Simulation summary

AuCu3-type USn3 by HSE06 (remark: not the ground state) -> theoretical band gap 0.00 eV; vs experiment: band gap 0 eV (a metal, no gap)
vacancy-ordered double perovskite rubidium hexabromostannate by HSE06 -> volume 36.0 Å³/atom
monoclinic NbMoS3Se (Cm, #8), 2D form, 2 layers thick by r2SCAN+D3(BJ) -> density of states within about 0.2 eV of the Fermi level 0.342 states/eV per atom, spin polarisation near the Fermi level 29.36 %, largest spin moment on one atom 0.220 μB
tetragonal MgAu7Al2(110) surface (I4/mmm, #139), d_slab = 6.4 Å by r2SCAN -> work function 4.70 eV
NiAg7Al8 (Pm-3m) by PBEsol -> volume 15.5 Å³/atom
SnSiAs2S2 (P1) by HSE06+D3 -> density 3.826 g/cm³, mean distance to the nearest neighbour 2.282 Å, mean distance from Si to its 4 nearest neighbours 2.279 Å, mean distance from Sn to its 4 nearest neighbours 2.531 Å
tetragonal Sc2RuZn2 (I4/mmm, #139) by HSE06 (remark: doubtful) -> density of states within about 0.2 eV of the Fermi level 0.242 states/eV per atom
tetragonal YHf2Rh3(110) surface (P4/mmm, #123), d_slab = 9.1 Å by HISS -> density of states within about 0.2 eV of the Fermi level 0.489 states/eV per atom
BaZrO3 (I4/mcm), Y substituting for Zr, 1 in 8 by PBEsol (remark: doubtful: the moment doesn't fit the electron count, so bands are partly filled on this k-mesh) -> net spin moment of the cell 0.883 μB, largest spin moment on one atom 0.070 μB
cubic TiNbMoCo (F-43m, #216), Co-site Ni (Ni_Co), 1-in-8 replacement by r2SCAN (remark: doubtful) -> net spin moment of the cell 3.756 μB, largest spin moment on one atom 1.074 μB
tetragonal La16SiSb11Bi4 (I-42m, #121) by r2SCAN -> lattice constant a 9.291 Å, lattice constant c 26.27 Å
tetragonal LiAgSc2Se4 (I-4, #82) by PBEsol -> hole mass (harmonic mean over directions) 1.774 m_e, shear modulus (Hill average) 7.42 GPa, Young's modulus (Hill average) 20.99 GPa, elastic constant C11 46.39 GPa, elastic constant C12 36.38 GPa, elastic constant C13 38.82 GPa
Al2BP2As (P3m1), (11-20) surface, 9.2 Å film by PBEsol+D3(BJ) -> theoretical band gap 0.54 eV
monoclinic ordered Hf2.5Ti0.5Rh4In (P2/m, #10) by PET-OMAD-S (machine-learned potential) -> highest zone-centre vibration of the computed cell 237.8 cm⁻¹, energy of mixing from Hf3Rh4In and Ti3Rh4In in the R-3m structure 2.805 meV/atom
monoclinic TiPtSe4 (C2/m, #12) by r2SCAN+D3(BJ) -> volume 21.6 Å³/atom
cubic VMo(110) surface (Fd-3m, #227), d_slab = 4.3 Å by r2SCAN+D3(BJ)-ATM -> work function 4.61 eV
Li2PbMnCl6 (R-3) by BEEF-vdW -> mean electron mass 1.89 m_e
SrRu2P2 (I4/mmm) by r2SCAN+rVV10 -> density of states within about 0.4 eV of the Fermi level 0.321 states/eV per atom
trigonal LaInAl (P31m, #157), In-site Sn (Sn_In), 1-in-9 replacement by r2SCAN+SOC (remark: doubtful: it includes the strain energy of another functional's geometry) -> substitution energy -0.12 eV
Ba2YbReO6 (Fm-3m) by r2SCAN+SOC (remark: doubtful: the run may have ended in a false, metastable or unconverged electronic or spin state) -> density of states within about 0.4 eV of the Fermi level 1.063 states/eV per atom
monoclinic TaCl3Br (C2/m, #12) by r2SCAN+D3(BJ) -> shear modulus (Hill average) 9.61 GPa, Young's modulus (Hill average) 24.57 GPa, Poisson's ratio (Hill average) 0.278
Ti6C5, thin film exposing the (110) face, around 9 angstroms thick, outermost titanium swapped out for hafnium by PBEsol -> mean distance to the nearest neighbour 2.055 Å, height between the outermost atoms 8.011 Å, distance from a replaced site to the nearest atom of the rest of the film 2.062 Å
Sb3Te2S (P-3m1), neutral Te vacancy (site 1 of 2), 48-atom cell, from the pure elements by HSE06+D3(BJ) (remark: doubtful: it includes the strain energy of another functional's geometry) -> defect formation energy 1.87 eV
Ga2AsSb (Cm), Al substituting for Ga (site 4 of 8), 1 in 24 by r2SCANh -> theoretical widest gap near the Fermi level 0.282 eV, theoretical gap between filled and empty levels 0.282 eV; vs experiment: undoped GaAs0.5Sb0.5 (alloy, F-43m): band gap 0.81 eV
D022 NbPd3, Pd-site vanadium (site 2 of 2), 1-in-27 replacement by PBEsol -> density of states within about 0.4 eV of the Fermi level 0.610 states/eV per atom, spin polarisation near the Fermi level 3.95 %, net spin moment of the cell 3.189 μB, largest spin moment on one atom 1.820 μB
orthorhombic La3Pt3P2 (Cmcm, #63) by PET-OMAD-S (machine-learned potential) (remark: without LO-TO splitting) -> top optical phonon 316 cm-1
tetragonal Fe2Rh8PtAuGa4 (I4/mmm, #139) by PET-OMat-S (machine-learned potential) -> transverse speed of sound in a polycrystal 2.135 km/s, elastic Debye temperature 295.1 K
trigonal ordered Ga0.5Al0.5P0.5As0.5(11-20) surface (P3m1, #156), d_slab = 3.9 Å by PBEsol+D3 -> ionization energy 5.74 eV
KCuSe (P63/mmc), (11-20) surface, 4.1 Å film by HSE06 -> surface energy 0.29 J/m2
orthorhombic CaSnO3 (calcium tin oxide) (Pnma, #62), (100) facet, d_slab = 5.7 Å by HISS+SOC -> electron affinity 2.90 eV
trigonal Pu2O3 (plutonium(III) oxide) (P-3m1, #164), (0001) facet, d_slab = 11.7 Å by vdW-DF2 -> largest spin moment on one atom 4.965 μB
tetragonal Cu2AlFeS4 (I-4, #82) by WC (remark: doubtful: it includes the strain energy of another functional's geometry) -> energy of formation -0.57 eV/atom